Computed values

At the r²SCAN level, Al$_4$P$_3$As(11$\bar{2}$0) surface [R3m] (9.8 Å slab) shows an IP of 5.8 eV.
According to GGA-PBE, CoNiGeSi(010) surface [P2$_1$/m] (4.9 Å slab) has a surface energy σ of 1.7 J m-2.
At the GGA-PBE level, a Mo-on-Fe substitution (Mo$_{\mathrm{Fe}}$) in Fe$_2$Ni [I4/mmm] (-2% (001) epitaxial strain, dopant fraction 1/18) (remark: doubtful) shows an a of 2.439 Å, a lattice constant c of 11.37 Å, a mean dopant–neighbour distance over the 12 closest atoms of 2.551 Å and a relative change in volume per atom of 0.630 %.
According to LDA, a neutral Ga-on-In antisite defect (Ga$_{\mathrm{In}}$) (site 1 of 3) in In$_5$GaP$_6$ [P$\bar{4}$m2] (24 atoms per supercell, pure elements as reference) (remark: doubtful: it includes the strain energy of another functional's geometry) has a ΔE$_f$ of -0.2 eV.
According to GGA-PBE, CaB$_6$(110) surface [Pm$\bar{3}$m] (11.7 Å slab) has a vacuum work function of 5.1 eV. In experiments on CaB6 (Pm-3m), the work function is 2.86 eV (thermionic emitter).
At the r²SCAN level, a B-on-C substitution (B$_{\mathrm{C}}$) (site 2 of 3) in Ta$_4$WC$_5$ [R$\bar{3}$m] (1/20 substitution) (remark: doubtful: it includes the strain energy of another functional's geometry) shows an energy of substitution of 0.0 eV.
At the SevenNet-0 (machine-learned potential) level, an Al-on-Zn substitution (Al$_{\mathrm{Zn}}$) (6-fold site) in Zn$_2$SnSiO$_6$ [R3] (1/8 substitution) shows an energy of substitution of -2.8 eV.
At the GW (G0W0@PBE) level, WO$_3$ [R$\bar{3}$c] shows a calculated E$_g$ of 1.0 eV. In experiments on WO3 (P21/c), the band gap is 2.7 eV.
According to PET-OMat-S+D3(BJ) (machine-learned potential), a neutral S vacancy (site 5 of 7) in W4S7Se [P3m1] (48-atom cell, from the pure elements) has a ΔE$_f$ of 3.6 eV.
At the GGA-PBEsol level, SrPd$_5$ [P6/mmm] shows an E$_{form}$ of -0.3 eV per atom.
According to PBE+D3, a sheet of beta-GaSe [P6$_3$/mmc] (4L) has an IP of 5.2 eV. Experimentally, GaSe (P-6m2) has an ionisation energy of 5.4 eV (ultraviolet photoemission in ultrahigh vacuum).
According to r2SCAN+SOC, a neutral Ta-on-W antisite defect (Ta$_{\mathrm{W}}$) in TaWSi$_4$ [Cmmm] (periodic cell with 36 atoms) has a density of states N(E) averaged over approximately E$_F$ ± 0.4 eV of 0.225 states/eV per atom.
According to MACE-MPA-0 (machine-learned potential), Ti$_2$GaAl(110) surface [Pmmm] (9.3 Å slab) has a surface energy σ of 1.5 J m-2.
At the GGA-PBEsol level, the (110) surface of Ru2FeSn [Fm-3m] (6.5 Å film) shows a vacuum work function of 4.7 eV.
According to HSE06@PBE, CsKS(110) surface [F$\bar{4}$3m] (13.7 Å slab) has a calculated E$_g$ of 2.6 eV.
According to WC, hcp Co [P63/mmc] has a calculated E$_g$ of 0.0 eV. Experiment gives Co (P63/mmc) a band gap of 0 eV (a metal, no gap).
According to LAK, AlInN$_2$ [Cm] (remark: doubtful: it includes the strain energy of another functional's geometry) has an alloy formation enthalpy from the P63mc parent compounds InN and AlN of 39.24 meV atom⁻¹.
At the GGA-PBEsol level, the (10-10) surface of PtPdSi [P-62m] (5.6 Å film) shows a vacuum work function of 5.0 eV.
At the PET-MAD-S 1.6 (machine-learned potential) level, SnGeSSe [R3m] (remark: doubtful: it relaxed to a cell whose proportions differ from the given one's by over 8%) shows a C44 of 28.44 GPa, an isotropic Poisson ratio (VRH) of 0.245, an aggregate compressional wave velocity V$_P$ of 3.100 km s⁻¹, a transverse sound velocity v$_t$ of the polycrystalline aggregate of 1.802 km s⁻¹ and an elastic Debye temperature θ$_D$ of 203.5 K.
At the SevenNet-0 (machine-learned potential) level, t-ZrO$_2$ shows an E$_{form}$ of -3.3 eV per atom. Experimentally, ZrO2 (phase not stated) has a formation enthalpy of -258.2 kcal/mol (298 K).
At the LDA level, a neutral vacancy on the Se sublattice (V$_{\mathrm{Se}}$) (next to 3 Sb) in GeSb$_2$Se$_2$Te$_2$ [R3m] (28 atoms per supercell, pure elements as reference) (remark: doubtful: it includes the strain energy of another functional's geometry) shows a ΔE$_f$ of 1.6 eV.
At the GGA-PBEsol level, the (100) surface of Cu2NiSn [Pmn21] (6.4 Å film) shows an average nearest-neighbor distance of 2.566 Å, a z$_{max}$ − z$_{min}$ of the slab's atomic positions of 4.694 Å and a shortest interatomic contact of 2.528 Å.
At the GGA-PBE level, a Ge-on-As substitution (Ge$_{\mathrm{As}}$) in LaOs$_4$As$_{12}$ [Im$\bar{3}$] (1/24 substitution) shows a density of states N(E) averaged over approximately E$_F$ ± 0.4 eV of 0.389 states/eV per atom.
At the LDA level, a Hf-on-Sc substitution (Hf$_{\mathrm{Sc}}$) in ScAlN$_2$ [R$\bar{3}$m] (in-plane biaxial strain of +2%, (0001) orientation (pseudocubic {111}), 1-in-8 substitution) shows an a of 3.062 Å, a lattice constant c of 29.18 Å, a mean dopant–neighbour distance over the 6 closest atoms of 2.181 Å and a relative change in volume per atom of 0.325 %.
According to GGA-PBE, neutral interstitial Hf (Hf$_{\mathrm{i}}$) in HfO$_2$ [P4$_2$/nmc] (periodic cell with 24 atoms) has a largest displacement of a host atom of 0.204 Å.
At the PW91 level, SiGe [Pm] shows a calculated largest eigenvalue gap in the neighborhood of the Fermi level of 0.317 eV and a calculated energy of the lowest unoccupied state relative to the highest occupied state of 0.317 eV. Measurements on Si0.5Ge0.5 (alloy, amorphous) find an optical gap of 1.43 eV (film, hydrogenated a-Si,Ge:H, about 50 at.% Ge, magnetron sputtered, Tauc plot).
At the GGA-PBE level, YSc2N3 [Cmcm] shows an a of 4.672 Å, a length of lattice vector b of 13.91 Å and a lattice constant c of 4.672 Å.
At the r²SCAN level, Sn$_4$Ge$_3$ [C2/m] (remark: doubtful) shows a density of states N(E) averaged over approximately E$_F$ ± 0.2 eV of 0.430 states/eV per atom.
According to GGA-PBE, Ag$_3$SbSe$_3$ [R3c] has an average electron effective mass of 0.41 m_e.
At the LDA level, MgSn2O5 [Cmcm] shows a mean atomic volume of 13 A^3/atom.
According to HSE, a sheet of SnGeS$_3$ [P2$_1$/c] (1-layer slab) has a calculated lowest direct band-gap energy E$_{dir}$ of 2.646 eV. Measurements on bulk SnGeS3 (P21/c) find a band gap of 2.23 eV.
According to GGA-PBE, a neutral Ge vacancy in Tl2ZnGeSe4 [I-42m] (32-atom cell, from the pure elements) (remark: doubtful: it includes the strain energy of another functional's geometry) has a ΔE$_f$ of 3.9 eV.